Simulation summary

rhombohedral Ta3Nb3Co7 (space group R3m, #160), tungsten atom occupying a tantalum lattice site (W_Ta) (16-fold site), 1 in 12
functional: DFT (r2SCAN)
density of electronic states g(E) within roughly 0.4 eV on either side of the Fermi level: 1.138 states/eV per atom

Ba2AuS2Br (space group R-3m)
functional: GAM
calculated band gap: 2.3 eV

rhombohedral BaZrO3 (space group R-3c, #167), tantalum atom occupying a zirconium lattice site (Ta_Zr), 1 in 6
functional: OFR2
remark: doubtful
total magnetization of the cell: 0.254 μ_B
maximum site-projected spin moment: 0.095 μ_B

hexagonal Hf2AuN (space group P6_3/mmc, #194), silver atom occupying a gold lattice site (Ag_Au), 1 in 8
functional: DFT (r2SCAN)
substitution energy E_sub: 1.0 eV

ilmenite-type ZnSiO3 (space group R-3), As substituting for Si, 1 in 8
functional: PBEsol+SOC
total magnetization of the cell: 0.925 μ_B
maximum site-projected spin moment: 0.227 μ_B
maximum absolute local orbital moment: 0.000 μ_B

hexagonal FrCsMn2Br6 (space group P-6m2, #187)
functional: DFT (PBEsol)
remark: not the ground state
calculated density: 4.929 g cm⁻³
⟨d_NN⟩: 2.881 Å
unit-cell edge length a: 7.577 Å
unit-cell parameter c: 6.404 Å
average distance from Fr to its 12 nearest neighbors: 3.854 Å
average distance from Cs to its 12 nearest neighbors: 3.853 Å

orthorhombic AgCuIn2Bi2 (space group F222, #22)
functional: BEEF-vdW
density of electronic states g(E) within roughly 0.2 eV on either side of the Fermi level: 0.392 states/eV per atom

Mg2Cd2HgSeTe4 (space group C2)
functional: PBEsol+D3
V/N: 32 Å³/atom

monoclinic Hf2S3Te (space group C2/m, #12), 2D sheet, 3 layers
functional: DFT (r2SCAN)
remark: doubtful
ionization energy: 5.2 eV

CsRbBr2F2 (space group I4mm), (100) surface, 4.2 Å film
functional: HSEsol+SOC
calculated band gap: 3.7 eV

orthorhombic Pd2PtGe2(010) slab (space group Cmc2_1, #36), 6.8 Å film
functional: DFT (PBEsol)
specific surface energy: 1.1 J m-2

Sc3Pd2Al4 (space group P-6)
functional: hybrid DFT (HSE06)
density of electronic states g(E) within roughly 0.4 eV on either side of the Fermi level: 0.292 states/eV per atom

Sn3Si2 (space group Cm), neutral Si vacancy (site 2 of 4), 30-atom cell
functional: r2SCAN+SOC
density of electronic states g(E) within roughly 0.4 eV on either side of the Fermi level: 0.233 states/eV per atom

hexagonal InGaS3 (space group P6_1, #169), phosphorus atom occupying a sulfur lattice site (P_S) (site 2 of 3), 1 in 18
functional: hybrid DFT (HSE06)
substitution energy E_sub: 2.2 eV

monoclinic BaMoO4 (space group P2_1/m, #11)
functional: PET-MAD-S 1.6 (machine-learned potential)
Hill shear modulus: 15.86 GPa
isotropic Young's modulus in the Voigt–Reuss–Hill (VRH) scheme: 42.04 GPa
Poisson's ratio from the Hill-averaged bulk and shear moduli: 0.326
longitudinal sound speed in the polycrystalline material: 3.582 km/s
transverse wave speed c_T in a polycrystalline solid: 1.822 km/s
Debye temperature from elastic constants: 235.4 K
measured: BaMoO4 (I41/a): Debye temperature = 295 K (calorimetric, relaxation calorimetry at very low temperatures)

trigonal Zr2Pt2SSe7 (space group P3m1, #156), bismuth atom occupying a selenium lattice site (Bi_Se) (site 3 of 7), 1 in 21
functional: rVV10
substitution energy E_sub: 2.5 eV

tetragonal YFeGe (space group I4/mmm, #139)
functional: SevenNet-l3i5 (machine-learned potential)
V/N: 18 Å³/atom

Ta4Se5S3 (space group Cm)
functional: rVV10
calculated band gap: 0.0 eV

ZrTiCu (space group P4/nmm), (100) surface, 4.6 Å film
functional: MACE-MPA-0 (machine-learned potential)
specific surface energy: 1.7 J m-2

orthorhombic MgCd2Y3PtCu2 (space group Amm2, #38)
functional: MS-B86bl
V/N: 21 Å³/atom

orthorhombic CaGe2O5 (space group Pbam, #55), potassium atom occupying a calcium lattice site (K_Ca), 1 in 4
functional: DFT (PBEsol)
total magnetization of the cell: 1 μ_B
maximum site-projected spin moment: 0.109 μ_B

orthorhombic KNOF2(100) slab (space group Pnma, #62), 13.8 Å film
functional: DFT (PBEsol)
conduction band minimum below the vacuum level: 3.5 eV

orthorhombic Ti2Sn(001) slab (space group Pnma, #62), 8.6 Å film
functional: PET-OMat-S (machine-learned potential)
specific surface energy: 1.7 J m-2

rhombohedral Sc4AuAg2In (space group R-3m, #166), neutral gold antisite on the scandium site (Au_Sc) (14-fold site), 32-atom cell, from the pure elements
functional: r2SCAN+SOC
remark: doubtful: it includes the strain energy of another functional's geometry
defect formation enthalpy ΔH_f: 0.3 eV

orthorhombic NiCo3Ru (space group Cmcm, #63)
functional: SevenNet-l3i5 (machine-learned potential)
Hill shear modulus: 72.71 GPa
isotropic Young's modulus in the Voigt–Reuss–Hill (VRH) scheme: 197.7 GPa
highest zone-center phonon frequency of the computed cell: 315.4 cm-1
mixing energy relative to NiRu4 and NiCo4 in the I4/mmm structure: 38.19 meV/atom
Poisson's ratio from the Hill-averaged bulk and shear moduli: 0.359
longitudinal sound speed in the polycrystalline material: 5.822 km/s

monoclinic HfTi3O8 (space group Cm, #8), neutral missing titanium atom (V_Ti) (site 2 of 3), 36-atom cell
functional: hybrid DFT (HSE06)
calculated largest E_g near the Fermi energy: 1.976 eV
calculated gap between the highest occupied and lowest unoccupied levels: 1.976 eV
total magnetization of the cell: 4 μ_B
maximum site-projected spin moment: 0.795 μ_B

monoclinic GaAlS2Se (space group Cm, #8)
functional: HISS
calculated band gap: 3.5 eV

B11 TiAu, rhenium atom occupying a gold lattice site (Re_Au), 1 in 16
functional: r2SCAN-L
remark: doubtful: the average over energy may be far from the value at the Fermi level itself, and can even change the other way
density of electronic states g(E) within roughly 0.4 eV on either side of the Fermi level: 0.677 states/eV per atom

tetragonal BaMgAg (space group P4/nmm, #129)
functional: vdW-DF-cx
remark: doubtful: it includes the strain energy of another functional's geometry
formation energy per atom: -0.2 eV/atom

Ba2ZnBi2 (space group Cmc21), (100) surface, 7.3 Å film
functional: EV93
ionization energy: 3.0 eV

LiO2 (space group Pa-3), (001) surface, 9.6 Å film
functional: PBEsol+D3(BJ)
remark: doubtful: it includes the strain energy of another functional's geometry
specific surface energy: 0.1 J m-2

cubic CaIn5O8 (space group F-43m, #216), lead atom occupying an indium lattice site (Pb_In) (4-fold site), 1 in 20
functional: hybrid DFT (HSE06)
density of electronic states g(E) within roughly 0.4 eV on either side of the Fermi level: 0.071 states/eV per atom